DFT results

Task: estimate the SCAN+rVV10 result for tetragonal Ta$_2$Co [I4/mcm].
Answer: volume per atom 15 Å³ per atom
In the lab, it shows a volume of 15.49 Å³/atom (diffraction).

Task: estimate the optB86b-vdW result for Hg2Cd3S5 [R3m].
Answer: calculated smallest valence-to-conduction band gap at the same k-point 0.231 eV

Task: estimate the OFR2 result for tetragonal MoIr$_4$Al$_5$ [P4/mmm].
Answer: density of states within about 0.2 eV of the Fermi energy 0.436 states/eV per atom

Q: What does GGA-PBEsol give for orthorhombic Ag$_2$Se [Cmcm]?
A: The volume per atom is 22 Å³ per atom.
When Ag2Se (P212121) is measured, the volume is 19.80 Å³/atom (diffraction).

Q: What does HSE give for monoclinic Ag$_2$CdSiSSe$_3$ [Cm]?
A: The calculated smallest valence-to-conduction band gap at the same k-point is 1.620 eV.

Task: estimate the HSEsol result for hexagonal Ta$_2$RuN [P$\bar{6}$m2].
Answer: density of states within about 0.2 eV of the Fermi energy 0.728 states/eV per atom and mean Fermi speed 3.339 10⁵ m/s

Task: estimate the MACE-MPA-0 (machine-learned potential) result for monoclinic Sc$_2$AgP$_2$O [C2/m] (remark: without LO-TO splitting).
Answer: highest Γ-point phonon frequency 455 1/cm

Task: estimate the optPBE-vdW result for hexagonal InFeO3 [P63/mmc] (at 3 GPa) (remark: not the ground state).
Answer: density of states within about 0.2 eV of the Fermi energy 0.749 states/eV per atom, DOS spin polarization near E$_F$ -81.20 % and largest on-site spin moment 2.412 Bohr magnetons

Q: What does GGA-PBEsol give for hexagonal YNi$_2$Zn$_3$ [P6/mmm]?
A: The elastic modulus C$_{33}$ is 211.3 GPa, the elastic modulus C$_{44}$ is 60.48 GPa, the free-carrier plasma energy averaged over all directions is 5.588 eV, the in-plane Drude plasma frequency is 4.820 eV, the c-axis unscreened plasma energy is 6.871 eV and the product of resistivity and electron mean free path, averaged over directions is 9.200 10⁻¹⁶ Ω m².

Task: estimate the HSEsol result for trigonal PbCdSSe [P3m1] (on the lattice of PbHgSSe).
Answer: calculated energy band gap 1.9 eV

Task: estimate the HSE result for tetragonal LaAuZnGa$_2$ [I$\bar{4}$m2].
Answer: density of states within about 0.2 eV of the Fermi energy 0.295 states/eV per atom

Q: What does CHGNet 0.3.0 (machine-learned potential) give for M'-YTaO4 [P2/c] (-1% biaxial strain in the (100) plane)?
A: The E$_{strained}$ − E$_{unstrained}$ is 1.637 meV atom⁻¹ and the mean biaxial stress (tension positive) is -2.148 GPa.